Simulation summary

At the r2SCAN+rVV10 level, UCuO3Cl (Imma, orthorhombic) shows a volume per atom of 17.8 Å3/atom.
At the DFT-r2SCAN level, K3Ag3Bi2 (R-3m) shows a volume per atom of 32.2 Å3/atom.
According to DFT-r2SCAN, Sc6N5F (C2/m) has a volume per atom of 11.5 Å3/atom.
According to DFT-r2SCAN, CaPdPb2 (Cmcm) has a volume per atom of 25.2 Å3/atom.
According to DFT-HSE06, wurtz-stannite CdLi2GeO4 has a volume per atom of 11.7 Å3/atom. In the lab, it shows a volume of 11.65 Å³/atom (diffraction).
At the DFT-r2SCAN level, La5NSe4 (C2/m, monoclinic) shows a volume per atom of 26.4 Å3/atom.
According to DFT-HSE06, ThCo2La2SrO8 (P4/nbm, tetragonal) has a volume per atom of 14.2 Å3/atom.
According to r2SCAN+rVV10, Bi2La4O (I4/mmm, tetragonal) has a volume per atom of 29.7 Å3/atom.
At the DFT-r2SCAN level, Pt4Mn (C2/m, monoclinic) shows a volume per atom of 15.1 Å3/atom.
At the DFT-r2SCAN level, ScCsO2 (Pbca, orthorhombic) shows a volume per atom of 20.6 Å3/atom.
At the r2SCAN+rVV10 level, RhAgTe4 (Cmcm, orthorhombic) shows a volume per atom of 26.0 Å3/atom.
According to DFT-r2SCAN, Nb4Sc4F27 (P-1, triclinic) has a volume per atom of 14.2 Å3/atom.